Simulation summary

Task: estimate the DFT (PBEsol) result for CdIn2 (Fm-3m) (remark: without LO-TO splitting).
Answer: highest phonon wavenumber at q = 0 (without LO–TO splitting) 120 cm-1

Q: What does DFT-LDA give for AuCu3-type YIn3 (Pm-3m) (at 4 GPa) (remark: doubtful)?
A: The Fermi-surface average of vF is 6.973 10⁵ m/s.

Experimentally, TiSi2 (Fddd) has a = 4.8, b = 8.268, c = 8.552 Å (diffraction, on the paper's own axes) and a density of 4.043 g/cm³.
Q: What does DFT (PBEsol) give for C54 TiSi2 (Fddd)?
A: The cell length a is 4.762 Å, the lattice parameter b is 8.182 Å, the unit cell dimension c is 8.496 Å, the density ρ is 4.175 g/cc, the mean nearest-neighbour distance is 2.523 Å and the shortest Si–neighbor distance in the first coordination shell is 2.516 Å.

Task: estimate the DFT-LDA result for rock-salt RbH (Fm-3m).
Answer: G_VRH 10.12 GPa, Young's modulus E in the Hill approximation 24.74 GPa, elastic stiffness c11 35.50 GPa, elastic stiffness c12 4.50 GPa and elastic stiffness c44 7.56 GPa

When HgSe (F-43m) at ambient pressure is measured, the volume is 28.07 Å³/atom (diffraction).
Q: What does PBE+D4 give for zinc-blende HgSe (F-43m) (at 8 GPa)?
A: The atomic volume is 26.4 A^3/atom.

Q: What does GW (G₀W₀@PBE) give for CaAl2Si2-type BaMg2As2?
A: The calculated minimum direct band gap is 2.274 eV.

When unstrained Al1 Ba1 Ge1 H1 (P3m1) is measured, a = 4.345 Å (powder diffraction).
Q: What does DFT (PBEsol) give for trigonal Al1 Ba1 Ge1 H1 (P3m1) (ε_biax = +1% in the (0001) plane)?
A: The cell length a is 4.373 Å, the unit cell dimension c is 5.062 Å, the density ρ is 4.714 g/cc, the mean nearest-neighbour distance is 2.159 Å, the shortest Ge–neighbor distance in the first coordination shell is 2.560 Å and the maximum first-shell Ge–neighbour separation r_max is 2.560 Å.

As measured, unstrained C (diamond, Fd-3m) has a smallest direct gap of 7.3 eV (Γ25'v to Γ15c).
Task: estimate the PBE0@PBE result for cubic carbon (Fd-3m) (ε_biax = +0.8% in the (001) plane).
Answer: calculated minimum direct band gap 7.400 eV

Q: What does PET-OMAD-S (machine-learned potential) give for Heusler MgNi2In (Fm-3m) (remark: without LO-TO splitting)?
A: The highest phonon wavenumber at q = 0 (without LO–TO splitting) is 288 cm-1.

Task: estimate the DFT (PBE) result for NaCl-type scandium monosulfide (under uniaxial strain of +2.25% in the [110] direction).
Answer: DOS near EF (about ±0.2 eV) 0.543 states/eV per atom, Fermi-surface average of vF 6.978 10⁵ m/s, Drude plasma energy ħω_p averaged over directions 6.391 eV, direction-averaged ρλ 8.950 10⁻¹⁶ Ω m², E(ε) − E(0) 3.099 meV/atom and uniaxial stress (tension positive) 2.458 GPa

Q: What does DFT (PBEsol) give for cubic strontium sulphide (Fm-3m) (lattice fixed to that of BaS)?
A: The harmonic average of the effective mass of holes over crystal directions is 0.561 m₀.

Experimentally, unstrained Ta (Im-3m) has a resistivity of 12.5 μΩ cm and an electron–phonon coupling constant of 0.65 (by McMillan's formula, from Tc and Debye temperature, mu* = 0.13). Experimentally, unstrained Ta (bcc, Im-3m) has a resistivity of 12.45 μΩ cm (298 K).
Q: What does r2SCAN meta-GGA give for Ta (Im-3m) (+1% biaxial strain in the (001) plane)?
A: The e-ph resistivity at 300 K (I ∥ ab) is 15.24 μΩ cm, the phonon-limited electrical resistivity ρc at 300 K is 14.62 μΩ cm, the λep is 1.045 and the electronic MFP λe (T = 300 K) is 3.252 nm.

Q: What does DFT (PBEsol) give for AgMo (P4/nmm)?
A: The DOS near EF (about ±0.2 eV) is 0.781 states/eV per atom.

Experimentally, Al (Fm-3m) at ambient pressure has a C44 of 28.21 GPa (single crystal, 293 K, adiabatic), a Poisson's ratio of 0.33 (cast), a longitudinal speed of sound of 6.32 km/s (at 5 MHz) and a transverse speed of sound of 3.08 km/s (293 K, isotropic solid). Experimentally, Al (fcc, Fm-3m) at ambient pressure has a Debye temperature of 394 K (mean value).
Task: estimate the DFT (PBEsol) result for Al (Fm-3m) (at 5 GPa).
Answer: elastic stiffness c44 50.86 GPa, νH 0.312, vL (polycrystal) 7.494 km s⁻¹, shear sound speed (polycrystalline) 3.918 km s⁻¹ and Debye temperature derived from elastic moduli 525.5 K

Task: estimate the DFT (PBE) result for Mo2NP (P-6m2).
Answer: calculated energy band gap 0.00 eV

Q: What does DFT (PBE) give for tetragonal germanium(IV) sulfide (I-42d) (lattice fixed to that of GeSe2)?
A: The calculated minimum direct band gap is 2.300 eV.